DFT results

- Bi$_8$MoSb$_3$S$_{16}$Br$_4$ (P$\bar{1}$, triclinic): r²SCAN+rVV10 volume 24.2 Å³ per atom
- Mg$_2$ZnSe$_2$S (Cmc2$_1$, orthorhombic): r²SCANh volume 23.8 Å³ per atom
- OsCd$_3$In$_8$Sn$_4$As$_{16}$ (I$\bar{4}$m2, tetragonal): r²SCAN+rVV10 volume 27.7 Å³ per atom
- tetragonal LiYF$_4$: HSE volume 12.0 Å³ per atom; vs experiment: volume = 11.93 Å³/atom (diffraction)
- MgZrN$_2$ (R$\bar{3}$m, rhombohedral): r²SCAN volume 11.4 Å³ per atom
- HgCd$_3$Te$_4$ (I$\bar{4}$2m, tetragonal): r²SCAN volume 35.3 Å³ per atom
- HfIn (P4/mmm, tetragonal): r²SCAN+rVV10 volume 21.1 Å³ per atom
- AlGePo (P$\bar{3}$m1, trigonal): r²SCAN+rVV10 volume 31.2 Å³ per atom
- CsPtGe (Cmce, orthorhombic): r²SCAN volume 32.9 Å³ per atom
- Na2Sn2Se3 (P21/c): r²SCAN+rVV10 volume 27.1 Å³ per atom
- SrCu4Si (Cmmm): r²SCAN volume 15.7 Å³ per atom
- TcFe4 (Fmmm): r²SCAN volume 12.4 Å³ per atom